Computed values

When cubic Mo3Sb (space group #223) is calculated with PBEsol, the density of states within about 0.2 eV of the Fermi level is 0.596 states/eV per atom, the shear modulus (Hill average) is 104.4 GPa, the Young's modulus (Hill average) is 273.6 GPa, the elastic constant C11 is 417.2 GPa, the elastic constant C12 is 151.9 GPa and the elastic constant C44 is 88.90 GPa.
We ran SCAN+rVV10 on orthorhombic PbGeS2 (space group #38) and found that its calculated smallest direct gap is 1.197 eV.
We ran MS-B86bl on tetragonal NbNi2Al (space group #123) (lattice parameters set to NbPd2Al values) and found that its density of states within about 0.2 eV of the Fermi level is 0.861 states/eV per atom and its mean Fermi velocity is 3.572 10⁵ m/s.
We ran HSE06 on hexagonal Mo2BP (space group #194) and found that its formation energy is -0.43 eV/atom.
When monoclinic BeZn2STeSe (space group #5) is calculated with r2SCAN, the mean electronic relative permittivity is 6.413 and the long-wavelength refractive index (mean over directions) is 2.532.
We ran r2SCAN on monoclinic Ge5Si3 (space group #8) (biaxially strained by +2% in the (010) plane, cell otherwise fixed) (remark: without LO-TO splitting) and found that its highest zone-center phonon is 396 cm-1.
We ran r2SCAN on orthorhombic TaMoCuPt (space group #47) and found that its density is 14.85 g/cm³, its mean distance to the nearest neighbour is 2.728 Å, its lattice constant a is 3.762 Å, its lattice constant b is 3.950 Å, its lattice constant c is 4.029 Å and its mean distance from the Cu site to its 12 nearest neighbours is 2.768 Å.
We ran PBEsol on orthorhombic VNb (space group #65) (remark: doubtful) and found that its transverse speed of sound in a polycrystal is 1.921 km/s and its elastic Debye temperature is 261.6 K. As measured, VNb (alloy, Im-3m) has a Debye temperature of 298 K (calorimetric, low-temperature specific heat).
When hexagonal VS2 (space group #186) is calculated with rVV10, the lowest optical phonon at the zone centre (negative if imaginary) is 30.85 cm⁻¹.
We ran LDA on monoclinic Ir2Rh2Cu (space group #8) and found that its density of states within about 0.2 eV of the Fermi level is 0.946 states/eV per atom.
We ran r2SCAN on orthorhombic CdBe4S2Se3 (space group #44) (ε_[010] = +3%, uniaxial) and found that its lowest optical phonon at the zone centre (negative if imaginary) is 51.33 cm⁻¹, its mean electronic relative permittivity is 5.592 and its long-wavelength refractive index (mean over directions) is 2.365.
When NbB (space group Pnma) is calculated with LDA, the calculated band gap is 0.00 eV. Experimentally, NbB (Cmcm) has a band gap of 0 eV (a metal, no gap).
When orthorhombic NbAu3 (space group #59) is calculated with PET-OMat-S (machine-learned potential), the formation energy is -0.08 eV/atom.
We ran r2SCAN on tetragonal YScCd (space group #107) and found that its formation energy is -0.20 eV/atom.
We ran PBEsol on rhombohedral AuAg (space group #166) and found that its bulk modulus is 148 GPa.
When alpha-WSnO4 (+0.75% (100) biaxial strain) is calculated with PBEsol (remark: without LO-TO splitting), the highest zone-center phonon is 951 cm-1. Measurements on unstrained WSnO4 (Pnna) find a highest zone-centre phonon of 778 cm⁻¹ (powder, micro-Raman spectroscopy).
When tetragonal Ti6Ga2C (space group #123) (ε_[001] = -2%, uniaxial) is calculated with PET-MAD-S 1.6 (machine-learned potential), the lowest optical phonon at the zone centre (negative if imaginary) is 131.3 cm⁻¹.
When tetragonal ZrAlSe (space group #129) is calculated with SCAN+rVV10, the volume is 19.7 Å³/atom.
When GaAlNP (space group R3m) is calculated with MACE-MPA-0 (machine-learned potential) (remark: without LO-TO splitting), the highest zone-center phonon is 592 cm-1.
When InAl4Sb5 (space group I-4m2) (-1.6% biaxial strain in the (001) plane) is calculated with LDA, the volume is 28.9 Å³/atom.
When rhombohedral Lu6CoO12 (space group #148) is calculated with r2SCAN, the density is 9.294 g/cm³, the mean distance to the nearest neighbour is 2.042 Å, the lattice constant a is 9.442 Å, the lattice constant c is 9.030 Å and the mean distance from the Lu site to its 7 nearest neighbours is 2.262 Å.
We ran BLYP on tetragonal Au2ZnGeTe4 (space group #82) and found that its volume is 33.5 Å³/atom.
When hexagonal VCrIr3Mn3 (space group #187) is calculated with MACE-MPA-0 (machine-learned potential), the lowest optical phonon at the zone centre (negative if imaginary) is 90.40 cm⁻¹.
When monoclinic Al8P5Sb3 (space group #6) (biaxially strained by +2.25% in the (010) plane, cell otherwise fixed) is calculated with HSE06 (remark: without LO-TO splitting), the highest zone-center phonon is 431 cm-1.
When tetragonal MnFe2Ni (space group #139) is calculated with LDA (remark: doubtful), the calculated band gap is 0.00 eV.
When orthorhombic Fe8SbAs2P (space group #44) is calculated with rev-vdW-DF2, the density of states within about 0.4 eV of the Fermi level is 0.994 states/eV per atom, the spin polarisation near the Fermi level is -47.68 % and the largest spin moment on one atom is 2.367 μB.
When cubic Mg4ScAg3 (space group #229) is calculated with SevenNet-l3i5 (machine-learned potential), the formation energy is -0.09 eV/atom.
When orthorhombic Ba4SeS2Te (space group #47) (ε_[001] = +0.5%, uniaxial) is calculated with HSE06, the calculated smallest direct gap is 2.658 eV.
When tetragonal ScAu5Si (space group #123) is calculated with r2SCAN, the resistivity at 300 K is 19.0 μΩ cm.
When beta-BeO (-1.2% (100) biaxial strain) is calculated with PBEsol, the volume is 7.1 Å³/atom. In the lab, unstrained BeO (P42/mnm) shows a volume of 6.97 Å³/atom (diffraction).
When monoclinic ScBiSb2Se2Te4 (space group #6) (biaxially strained by +1.5% in the (010) plane, cell otherwise fixed) is calculated with HSE06+D3(BJ), the calculated smallest direct gap is 1.247 eV.
When Co2AlGe2 (space group P-3m1) (-1% biaxial strain in the (0001) plane) is calculated with PET-OMat-S (machine-learned potential), the volume is 13.5 Å³/atom.